First-principles data

formula	symmetry	case	method	remark	result	expt.
Hf1 S8 Se4 Sn4 Zr1	Cm, monoclinic	-	hybrid DFT (HSE06)	doubtful: it includes the strain energy of another functional's geometry	ΔE_mix vs. P3m1 HfSn2S4Se2 and P3m1 ZrSn2S4Se2 0.070 meV atom⁻¹	-
C2 Cr1 Ti1(11-20)	R-3m, rhombohedral	5.9 Å film	DFT (PBEsol)	doubtful	surface energy γ 3.11 J/m^2	-
As1 Cd1 Cs4 P1	R3m, rhombohedral	point defect Bi_Cd, 1 in 4	DFT (PBEsol)	-	cell length a 6.210 Å; c-axis lattice parameter 28.00 Å; mean dopant–neighbour distance over the 2 closest atoms 2.639 Å; relative change in mean atomic volume -0.312 %	-
Al2InGaN4	Cm	-	DFT (PBE)	-	volume 12.2 Å3/atom	-
Ge1 N2 Zn1(11-20)	R3m, rhombohedral	6.4 Å film	vdW-DF2	-	ionization potential (IP) 5.93 eV	-
C49 TiSi2(001)	Cmcm, orthorhombic	8.9 Å film	DFT (PBEsol)	-	work function φ 4.55 eV	TiSi2 (Fddd): work function = 3.95 eV
Fe2Ni	C2/m	(100) surface, 6.1 Å film	DFT (PBEsol)	-	work function φ 5.02 eV	-
NiAs-type CrSb(10-10)	-	7.0 Å film	DFT (PBEsol)	doubtful: it includes the strain energy of another functional's geometry	surface energy γ 1.16 J/m^2	-
ZrTiO4	-	(100) film, about 8 Å thick	DFT (PBE)	-	cell length a 3.915 Å; b 10.23 Å; avg. NN distance rNN 1.917 Å; separation of the outermost nuclei along the surface normal 6.622 Å	-
SnPt2Se6	-	sheet	DFT (PBE)	-	E_vac − E_CBM 4.47 eV	-
Ge5 Sn1	Imm2, orthorhombic	under +1.6% of biaxial strain in the (100) plane ({110} on the underlying cubic axes)	DFT (r2SCAN)	-	N(E) within ~0.4 eV of EF 0.040 states/eV per atom	-
hexagonal perovskite RbNiCl3	-	-	DFT (PBE)	-	B0 16 GPa	-
Al2 As1 P1(11-20)	P3m1, trigonal	5.9 Å film	HSE06@PBE	-	ionization potential (IP) 6.00 eV	-
Re1 S3 Se1 Sn1	P3m1, trigonal	point defect Al_Sn, 1 in 4	PBE+D3(BJ)	-	cell length a 3.410 Å; c-axis lattice parameter 11.82 Å; mean dopant–neighbour distance over the 6 closest atoms 2.506 Å; relative change in mean atomic volume -2.118 %	-
Nb1 P2	C2/m, monoclinic	point defect Vac_P (q = 0) (4-fold site), 36-atom cell	DFT (PBEsol)	doubtful	total spin magnetic moment of the cell 0.222 μ_B; maximum spin magnetic moment on a single atom 0.025 μ_B	-
SnSi5Ge6	Pmm2	-	DFT (PBEsol)	-	cell length a 3.980 Å; b 11.96 Å; c-axis lattice parameter 5.614 Å	-
Ge2 Na6 Zn1(010)	C2/m, monoclinic	7.8 Å film	DFT (r2SCAN)	-	surface energy γ 0.52 J/m^2	-
chalcopyrite AgGaS2(110)	-	6.1 Å film	DFT (r2SCAN)	-	avg. NN distance rNN 2.283 Å; vertical distance between the film's topmost and bottommost nuclei 4.861 Å; separation of the closest pair of atoms 2.161 Å	-
C2 Ge3 Si3	P3m1, trigonal	point defect Si_C (q = 0) (next to 3 Ge and 1 Si), 32-atom cell	GFN1-xTB (tight binding)	-	N(E) within ~0.4 eV of EF 0.114 states/eV per atom	-
In2 Mg1 Sb1(010)	Cm, monoclinic	6.2 Å film	PBE+D3(BJ)	doubtful: it includes the strain energy of another functional's geometry	surface energy γ 0.64 J/m^2	-
Mo2 S2 Se1 Te1	P3m1, trigonal	point defect Sb_Mo (site 4 of 4), 1 in 12	r²SCAN+rVV10	doubtful	total spin magnetic moment of the cell 0.384 μ_B; maximum spin magnetic moment on a single atom 0.133 μ_B	-
Ta2WMoC4	Amm2	neutral Ta vacancy (site 1 of 2), 24-atom cell	revTPSS	-	N(E) within ~0.4 eV of EF 0.417 states/eV per atom	-
Bi1 I1 Se1	Pnma, orthorhombic	-	GLLB-SC	-	me* 0.36 m0	-
Ir1 O4 W1(001)	P21/c, monoclinic	10.4 Å film	DFT (LDA)	-	work function φ 5.32 eV	-
Ge3 O8 Sn1	P2, monoclinic	-	SevenNet-l3i5 (machine-learned potential)	-	volume 10.2 Å3/atom	-
Al1 Ga1 In1 P3	Imm2, orthorhombic	point defect Vac_P (q = 0) (next to 2 Al and 2 Ga), 30-atom cell, from the pure elements	PET-OMAD-S+D3(BJ) (machine-learned potential)	-	formation energy E_f 3.46 eV	-
Al2 As3 Ga1 In1 Sb1(010)	Cm, monoclinic	6.2 Å film	DFT (r2SCAN)	-	surface energy γ 0.71 J/m^2	-
Zn	-	(0001)-oriented film, about 7 Å thick, with Hg for the outermost Zn	MS2	doubtful	N(E) within ~0.2 eV of EF 0.227 states/eV per atom	-
NaLiTaNbO6	R3	-	DFT (PBEsol)	-	ΔEf -2.67 eV/atom	-
Mg1 O2 Zn1	C2/m, monoclinic	point defect Mg_Zn (q = 0), 32-atom cell	HSE06@PBE	-	calculated largest Eg near the Fermi energy 3.990 eV; calculated HOMO-LUMO energy gap ΔEHL 3.990 eV	Mg1 O2 Zn1 (alloy, P63mc): band gap = 4.5 eV (film)
Sb1 Te2 Tl1(11-20)	R-3m, rhombohedral	11.2 Å film	hybrid DFT (HSE06)	-	calculated energy band gap 0.34 eV	-
As1 Be1 Li1	-	(100)-oriented film, about 9 Å thick (on the ordered crystal's own axes), with In for the outermost Li	DFT (PBE)	-	work function φ 4.13 eV	-